| crystal | space group | system | functional | remark | result | expt. |
|---|---|---|---|---|---|---|
| InGaZnO4 (indium gallium zinc oxide) | P2/m | F interstitial, Ga and Zn ordered in rows, charge +2, spin 3/2, about Cs symmetry, nucleus: O with 2 Ga at 1.84 to 2.09 Å and 1 Zn at 2.24 Å, 5.75 Å from the atom with the most spin, mean of 2 alike | HSE06 hybrid DFT | - | p-projected spin magnetization within the atom's PAW sphere 0.496 electrons | - |
| C at the (11-24)[1-100] symmetric tilt grain boundary in hcp Ru | - | interstitial, 3.1 solute atoms per nm² | LAK + Landauer transport | the same calculation in r2SCAN missed its lab check on pure metals' clean boundaries; may not be converged | excess specific resistance relative to the clean boundary -0.132 fΩ m²; areal resistance 0.617 fΩ m²; mean electron reflectance 52.2 %; area-normalised Landauer conductance, G/A 0.8453 ×10¹⁵ S/m² | - |
| cubic Y2O3 | Ia-3 | P-for-Y substitution, on the 24d site with 6 O neighbours at a mean 2.28 Å | r²SCAN with HSE06 band edges | a further charge may be stable | q_max (stable charge states) 2 e; lowest stable charge state 0.00 e | - |
| gas-phase reaction Hf(NEt2)(OMe)3 → Hf(OMe)3 + NEt2 | - | - | a collision-limit estimate on PBE0-D3(BJ) | not checked against measurements | upper-bound log10 k(p→∞) at 200 °C, with k in s⁻¹ -18.0; upper-bound log10 k(p→∞) at 300 °C, with k in s⁻¹ -11.1; upper-bound log10 k(p→∞) at 400 °C, with k in s⁻¹ -6.3 | - |
| Si-Sn bond breaking by H2O in the water-solvated SiF3-SnH3 cluster model of SiGeSn | - | 3 further explicit waters, in pure water, associative path | ωB97M-V/C-PCM//B3LYP-D4 | this method missed its lab check | ΔG‡ of TS4 (H transfer) measured from the separated reactants at 25 °C 36.1 kJ mol⁻¹; Gibbs free energy change from the separated reactants to the product complex at 25 °C -59.7 kJ mol⁻¹ | - |
| Sr–Mo pair (neutral atoms, isolated) | - | lowest electronic state found, relative to the separate atoms | scalar-relativistic r²SCAN | not checked against measurements | potential energy of interaction with the atoms 0.3 Å apart 9804.8 eV; potential energy of interaction with the atoms 0.4 Å apart 4656.3 eV; potential energy of interaction with the atoms 0.45 Å apart 3336.0 eV; potential energy of interaction with the atoms 0.5 Å apart 2380.1 eV; potential energy of interaction with the atoms 0.6 Å apart 1309.8 eV; potential energy of interaction with the atoms 0.7 Å apart 786.1 eV | - |
| gas-phase reaction Al(CH3CH(CH2)CH3)2F → Al(CH3CH(CH2)CH3)2 + F | - | - | CCSD(T)//PBE0-D3(BJ) | not checked against measurements | molar enthalpy of reaction at 298 K 670.8 kJ mol⁻¹ | - |
| zinc-blende BP | F-43m | Co-for-B substitution, charge +1, 1 unpaired electron | r2SCAN meta-GGA | rough, as its spin state depends on the k-points | Co displacement from the ideal lattice site 0.06 Å | - |
| auricupride (Cu3Au) | - | - | DFT (PBEsol) | - | length of lattice vector a 3.7131 Å | a = 3.746 Å (polycrystal, X-ray diffraction) |
| surface step TiF4* + AlCl2* → AlCl2F* + TiF3* on the aluminum-terminated (110) face of Al3Ti | - | - | harmonic transition-state theory on optB88-vdW//rev-vdW-DF2 | the same calculation in rev-vdW-DF2 missed its lab check on barriers | log10 of the site-normalized forward rate constant in s⁻¹ at unit coverages, 200 °C 6.7; log10 of the site-normalized forward rate constant in s⁻¹ at unit coverages, 300 °C 7.7; log10 of the site-normalized forward rate constant in s⁻¹ at unit coverages, 400 °C 8.5; log₁₀(k_−1/s⁻¹), reverse step, per site with θ = 1 for each reacting adsorbate, T = 300 °C 11.1 | - |
| ZrO2 in the monoclinic P21/c phase, Ga substituting on 12.5% of cation sites and F on 6.25% of anion sites | - | stress-free, one quasi-random Zr28Ga4O60F4 cell | r²SCAN+rVV10 | - | ECN of F 2.5; average first-shell bond length of F 2.168 Å | - |
| bond scission of adsorbed CH3C(O)O that gives CH2C(O)O* and H* on molybdenum (321) | - | - | harmonic transition-state theory on rev-vdW-DF2 | this method missed its lab check on barriers | log₁₀ of the forward rate constant k_f (s⁻¹) at 200 °C 4.4; log₁₀ of the forward rate constant k_f (s⁻¹) at 300 °C 5.6; log₁₀ of the forward rate constant k_f (s⁻¹) at 400 °C 6.5; log₁₀(k_−1/s⁻¹), reverse step, per site with θ = 1 for each reacting adsorbate, T = 300 °C 2.9 | - |